Calculated properties

r2SCAN gives Sr2HfZn (space group P4/mmm, #123) a max. atomic moment of 0.02 Bohr magnetons, a magnetization of 0.01 T and an abs((N_↑ − N_↓)/(N_↑ + N_↓)) at EF of 13 %.
r2SCAN gives Fe6SiB (space group P21/m) a max. atomic moment of 2.76 Bohr magnetons, a magnetization of 1.90 T, an abs((N_↑ − N_↓)/(N_↑ + N_↓)) at EF of 33 % and an E(lowest non-FM order) − E(FM) of 57 meV per magnetic atom.
r²SCAN+U predicts that Y3TiO6 (space group Cmc21, #36) has a max. atomic moment of 0.64 Bohr magnetons, a magnetization of 0.00 T and an E(lowest non-FM order) − E(FM) of -5 meV per magnetic atom.
r²SCAN+U predicts that Cr2O(SO4)2 (space group C2/c) has a max. atomic moment of 2.15 Bohr magnetons, a magnetization of 0.00 T and an E(lowest non-FM order) − E(FM) of -50 meV per magnetic atom.
r²SCAN+U gives NiWSiO6 (space group Pna21, #33) (remark: the magnetic order is undecided) a max. atomic moment of 1.68 Bohr magnetons, a magnetization of 0.24 T and an E(lowest non-FM order) − E(FM) of 0.0 meV per magnetic atom.
PBEsol predicts that MnRhAl2 (space group I4/mmm, #139) has a max. atomic moment of 2.44 Bohr magnetons, a magnetization of 0.00 T, an abs((N_↑ − N_↓)/(N_↑ + N_↓)) at EF of 0.00 % and an E(lowest non-FM order) − E(FM) of -49 meV per magnetic atom.
r²SCAN+U gives Co3MnO4 (space group Pmn21, #31) (remark: the magnetic order is undecided) a max. atomic moment of 3.93 Bohr magnetons, a magnetization of 0.00 T and an E(lowest non-FM order) − E(FM) of -124.2 meV per magnetic atom.
r²SCAN+U predicts that GdMoO3 (space group Pnma, #62) (remark: the magnetic order is undecided) has a max. atomic moment of 6.84 Bohr magnetons, a magnetization of 0.00 T and an E(lowest non-FM order) − E(FM) of -52 meV per magnetic atom.
r2SCAN predicts that SrRuO4 (space group P21/c, #14) has a max. atomic moment of 0.79 Bohr magnetons, a magnetization of 0.00 T and an E(lowest non-FM order) − E(FM) of -11.1 meV per magnetic atom.
r²SCAN+rVV10 predicts that ZrRu2O7 (space group P21/c) has a max. atomic moment of 1.08 Bohr magnetons and a magnetization of 0.00 T.
r2SCAN gives BaFeGaO4 (space group Cmc21) a max. atomic moment of 3.51 Bohr magnetons, a magnetization of 0.00 T and an E(lowest non-FM order) − E(FM) of -344 meV per magnetic atom.
r2SCAN gives BaNi3Se4 (space group Pc, #7) a max. atomic moment of 1.14 Bohr magnetons.
r2SCAN predicts that LaAgRuO4 (space group P-1, #2) has a max. atomic moment of 1.04 Bohr magnetons, a magnetization of 0.00 T and an E(lowest non-FM order) − E(FM) of -17 meV per magnetic atom.
r2SCAN gives BaFe2S4 (space group Fddd, #70) a max. atomic moment of 3.37 Bohr magnetons, a magnetization of 0.00 T and an E(lowest non-FM order) − E(FM) of -555 meV per magnetic atom.
r²SCAN+U+rVV10 predicts that Mn2SnSiO6 (space group Pna21, #33) has a max. atomic moment of 4.03 Bohr magnetons, a magnetization of 0.00 T and an E(lowest non-FM order) − E(FM) of -38 meV per magnetic atom.
r²SCAN+U gives Mg5VO6 (space group P4/mmm, #123) a max. atomic moment of 2.16 Bohr magnetons, a magnetization of 0.00 T and an E(lowest non-FM order) − E(FM) of -211 meV per magnetic atom.
r2SCAN predicts that MnPdAl2 (space group I4/mmm, #139) has a max. atomic moment of 3.31 Bohr magnetons, a magnetization of 0.00 T, an abs((N_↑ − N_↓)/(N_↑ + N_↓)) at EF of 0.00 % and an E(lowest non-FM order) − E(FM) of -132 meV per magnetic atom.
r2SCAN predicts that CsMgMnSb2 (space group P42/mmc, #131) has a max. atomic moment of 4.22 Bohr magnetons, a magnetization of 0.28 T, an abs((N_↑ − N_↓)/(N_↑ + N_↓)) at EF of 100 % and an E(lowest non-FM order) − E(FM) of 35 meV per magnetic atom.
r2SCAN gives MgCoC (space group Pnma, #62) a max. atomic moment of 0.67 Bohr magnetons, a magnetization of 0.00 T and an abs((N_↑ − N_↓)/(N_↑ + N_↓)) at EF of 0.00 %.
r²SCAN+rVV10 predicts that Cu4AuPO4 (space group P-1) (remark: the magnetic order is undecided) has a max. atomic moment of 0.42 Bohr magnetons, a magnetization of 0.00 T, an abs((N_↑ − N_↓)/(N_↑ + N_↓)) at EF of 0.00 % and an E(lowest non-FM order) − E(FM) of -2 meV per magnetic atom.
r2SCAN predicts that ReCoCu2AuGe (space group I4/mmm, #139) has a max. atomic moment of 0.71 Bohr magnetons, a magnetization of 0.00 T, an abs((N_↑ − N_↓)/(N_↑ + N_↓)) at EF of 0.00 % and an E(lowest non-FM order) − E(FM) of -9 meV per magnetic atom.
r2SCAN gives YFeScCrN4 (space group Imma, #74) (remark: the magnetic order is undecided) a max. atomic moment of 3.76 Bohr magnetons, a magnetization of 0.27 T, an abs((N_↑ − N_↓)/(N_↑ + N_↓)) at EF of 99 % and an E(lowest non-FM order) − E(FM) of -107 meV per magnetic atom.
r²SCAN+U+rVV10 predicts that BiFe3O6 (space group Pna21) has a max. atomic moment of 3.92 Bohr magnetons, a magnetization of 0.00 T and an E(lowest non-FM order) − E(FM) of -193 meV per magnetic atom.
r²SCAN+U gives RuV2O5 (space group P2/c, #13) a max. atomic moment of 1.46 Bohr magnetons, a magnetization of 0.42 T and an E(lowest non-FM order) − E(FM) of 5 meV per magnetic atom.
r²SCAN+U gives Cu2FeAlO5 (space group P-1, #2) a max. atomic moment of 3.76 Bohr magnetons, a magnetization of 0.00 T and an E(lowest non-FM order) − E(FM) of -80 meV per magnetic atom.
r²SCAN+U predicts that Mg3V2O5 (space group P21/m, #11) has a max. atomic moment of 2.16 Bohr magnetons, a magnetization of 0.00 T and an E(lowest non-FM order) − E(FM) of -334 meV per magnetic atom.
r²SCAN+U predicts that CeFeInCl6 (space group P42nm, #102) (remark: the magnetic order is undecided) has a max. atomic moment of 3.64 Bohr magnetons, a magnetization of 0.22 T and an E(lowest non-FM order) − E(FM) of 0.0 meV per magnetic atom.
r2SCAN gives Ti4FeCoRh4Sn4 (space group P-42m, #111) a max. atomic moment of 2.57 Bohr magnetons, a magnetization of 0.04 T, an abs((N_↑ − N_↓)/(N_↑ + N_↓)) at EF of 3 % and an E(lowest non-FM order) − E(FM) of -74 meV per magnetic atom.
r²SCAN+U predicts that CuRuO2 (space group P21/m, #11) has a max. atomic moment of 0.64 Bohr magnetons, a magnetization of 0.00 T and an E(lowest non-FM order) − E(FM) of -1 meV per magnetic atom.
r²SCAN+U gives Bi2CuO4 (space group P4/ncc, #130) a max. atomic moment of 0.65 Bohr magnetons, a magnetization of 0.00 T and an E(lowest non-FM order) − E(FM) of -7 meV per magnetic atom. Measurements on Bi2CuO4 (P4/ncc) find an ordered moment of 0.93 μB (for Cu, 1.5 K, neutron powder diffraction).
r²SCAN+U predicts that Cu2CoScO5 (space group P-1, #2) has a max. atomic moment of 0.62 Bohr magnetons, a magnetization of 0.00 T and an E(lowest non-FM order) − E(FM) of -42 meV per magnetic atom.
r²SCAN+rVV10 gives Ni4Co3V9B18N18Cl32 (space group Cm, #8) (remark: the magnetic order is undecided) a max. atomic moment of 2.58 Bohr magnetons, a magnetization of 0.08 T and an E(lowest non-FM order) − E(FM) of -39 meV per magnetic atom.